Pd4PtRuSc8Zn2 [C2/m] by HISS (remark: doubtful: it includes the strain energy of another functional's geometry) -> mixing enthalpy with respect to R-3m Sc4RuPd2Zn and R-3m Sc4PtPd2Zn -5.730 meV atom⁻¹
Hg2GeSe4 [I-4], neutral Ge vacancy, 35-atom cell by PBEsol0 -> calculated largest E_g near the Fermi energy 1.937 eV, calculated ε(lowest unoccupied) − ε(highest occupied) 1.937 eV; vs lab value: undoped Hg2GeSe4 (I-4): optical gap 1.17 eV (at an unstated temperature, by diffuse reflectance)
barium zincate [Pnma], (100) facet, thickness t = 6.0 Å by r2SCAN+SOC -> E_vac − E_VBM 3.35 eV
Br4ClCs2HfI [I4mm] by PET-OMat-S+D3(BJ) (machine-learned potential) -> bulk elastic modulus 11 GPa
Mg5Pd4Ni [P4/mmm], (110) surface, 8.5 Å film by r2SCAN -> work function φ 4.00 eV
HfNb2S8Zr [C2/m] by r2SCAN+D3(BJ) -> cell parameter a 24.22 angstrom, unit-cell parameter b 3.515 angstrom, c lattice constant 6.089 angstrom
Ag12CuIn3 [P4/mmm], neutral vacancy on the silver sublattice (site 1 of 5), relative to the pure elements, supercell of 32 atoms by HSE06 (remark: doubtful: it includes the strain energy of another functional's geometry) -> defect formation energy 0.62 eV
MoAl [Fd-3m], (001) surface, 6.2 Å film by PBEsol -> electronic DOS in a window of about ±0.2 eV centered on the Fermi energy 0.628 states/eV per atom
aluminum vanadate [F-43m] by HSE06 -> calculated largest E_g near the Fermi energy 4.947 eV, calculated ε(lowest unoccupied) − ε(highest occupied) 4.947 eV
ZrNi3Zn2 [P-3m1] by MACE-MPA-0 (machine-learned potential) -> Hill shear modulus 22.30 GPa, isotropic Young's modulus in the Voigt–Reuss–Hill (VRH) scheme 63.42 GPa, C11 207.2 GPa, C12 106.5 GPa, C13 93.83 GPa, C33 212.4 GPa
Hf5Te8 [C2/m], neutral vacancy on the hafnium sublattice (site 3 of 3), supercell of 26 atoms, under hafnium-rich conditions by SevenNet-l3i5 (machine-learned potential) -> defect formation energy 1.59 eV
Cl4H2O2Rb2Se [Cmc21], neutral vacancy on the hydrogen sublattice (site 1 of 2), 44-atom supercell by PBEsol -> average outward displacement of the defect's nearest neighbors 0.946 angstrom, maximum atomic displacement in the host lattice 0.983 angstrom
Co4Ga3Zn [R-3m], (11-20) facet, thickness t = 10.0 Å by PBEsol -> surface energy 2.01 J/m^2
Mo4S7Te [P3m1], Re substituting for Mo (site 4 of 4), 1 in 12 by vdW-DF2 -> calculated largest E_g near the Fermi energy 0.379 eV, calculated ε(lowest unoccupied) − ε(highest occupied) 0.000 eV
BaO6Sc2Sr2 [I4/mmm] by HSEsol -> conduction-band effective mass 1.02 mₑ
AlAu3Ca2Ga4 [P-4m2], neutral vacancy on the calcium sublattice, 30-atom supercell by HSE06 -> electronic DOS in a window of about ±0.4 eV centered on the Fermi energy 0.376 states/eV per atom
Au2Cs3I [C2/c] by PBEsol -> V/N 49.0 Å^3/atom
I2RbTl [R3m], (11-20) facet, thickness t = 7.4 Å by PBEsol -> calculated smallest direct gap 2.617 eV
Co4GaInY4 [P4/m] by PBEsol -> bulk elastic modulus 93 GPa
AgCa3Pd2 [P4/mmm], magnesium substituting for silver, 1-in-4 replacement by LDA -> electronic DOS in a window of about ±0.4 eV centered on the Fermi energy 0.417 states/eV per atom
RhZn7 [Fm-3m], platinum substituting for rhodium, 1-in-4 replacement by r2SCAN+SOC -> electronic DOS in a window of about ±0.4 eV centered on the Fermi energy 0.282 states/eV per atom
As6Ca3HfSc2 [C2/m] by MACE-MPA-0 (machine-learned potential) -> Hill shear modulus 30.11 GPa, isotropic Young's modulus in the Voigt–Reuss–Hill (VRH) scheme 78.19 GPa, ν_H 0.299, longitudinal wave speed c_L in a polycrystal 4.586 km/s, S-wave velocity of the polycrystalline material 2.458 km/s, Debye temperature from elastic constants 286.2 K
AsIn4NP2 [P1], lead substituting for indium (site 3 of 4), 1-in-16 replacement by PBEsol (remark: doubtful) -> cell spin magnetic moment 0.318 μ_B, maximum site-projected spin moment 0.053 μ_B
CrFe3Ir4 [I4/mmm], (100) surface, 9.3 Å film by PBEsol (remark: doubtful) -> avg. NN distance r_NN 2.541 angstrom, film thickness (nucleus to nucleus) 7.428 angstrom, smallest interatomic separation 2.508 angstrom
Ag8SnSr3 [Cm], neutral vacancy on the silver sublattice (site 1 of 4), 36-atom supercell by HSE06 -> electronic DOS in a window of about ±0.4 eV centered on the Fermi energy 0.336 states/eV per atom
Mo5W3 [Im-3m], neutral vacancy on the molybdenum sublattice (next to 8 Mo), supercell of 32 atoms, under tungsten-rich conditions by PBEsol -> defect formation energy 3.01 eV
Cd7MgO8 [P3m1], copper substituting for cadmium (site 2 of 3), 1-in-21 replacement by HSE06 (remark: doubtful) -> calculated largest E_g near the Fermi energy 1.281 eV, cell spin magnetic moment 1 μ_B
Li4Cd4TiAg [P4/m] by LDA (VWN) (remark: doubtful: it includes the strain energy of another functional's geometry) -> mixing enthalpy with respect to P4/m Li2Cd2Ag and P4/m Li2Cd2Ti 52.22 meV atom⁻¹
B4 magnesium sulfide, (11-20) facet, thickness t = 14.1 Å by HSEsol -> E_vac − E_CBM 2.77 eV
HfSnPtSe6 [R3], sheet, 3 layers by SOGGA -> orientationally averaged effective hole mass (harmonic average) 0.303 mₑ
GaGe2MgSr [I-4m2], (100) facet, thickness t = 6.5 Å by PBEsol -> surface energy 0.86 J/m^2
Co3Ge3Ti2W [Amm2], (010) facet, thickness t = 10.5 Å by HSE06 (remark: doubtful) -> work function φ 3.85 eV